Calculated properties

[DFT-PBEsol] In6Mg2SrBa [C222]: volume = 28 Å^3/atom
[DFT-PBEsol] rock-salt CsF: volume = 26 Å^3/atom; vs measured: volume 27.11 Å³/atom (diffraction)
[DFT-r2SCAN] NbBiCa2O6 [C2/m], uniaxial strain ∥ [010]: -2%: volume = 14 Å^3/atom
[DFT-HSE06] InPd6Te [P4/mmm]: volume = 16 Å^3/atom
[DFT-PBEsol] CuNiPt6 [I4/mmm]: volume = 14 Å^3/atom
[SCAN0] Cu2BeSiTe4 [I-42m]: volume = 25 Å^3/atom
[PBEsol+D3(BJ)] CBrN [P4/nmm], at p = 1.5 GPa: volume = 19 Å^3/atom
[SevenNet-0 (machine-learned potential)] Cu3Co4Ni5 [Pmm2], at 15 GPa: volume = 10 Å^3/atom
[PET-OMat-S (machine-learned potential)] Gd2CN2O2 [P-3m1]: volume = 15 Å^3/atom
[PET-OMat-S (machine-learned potential)] Sn5CdTe6 [C2/m], +2% uniaxial strain along [010]: volume = 32 Å^3/atom
[SevenNet-0 (machine-learned potential)] VAu3NaTe4 [P-43m]: volume = 32 Å^3/atom
[DFT-PBEsol] CdAg2SiSe2Te2 [Fmm2], (001) plane strained biaxially by +2%: volume = 28 Å^3/atom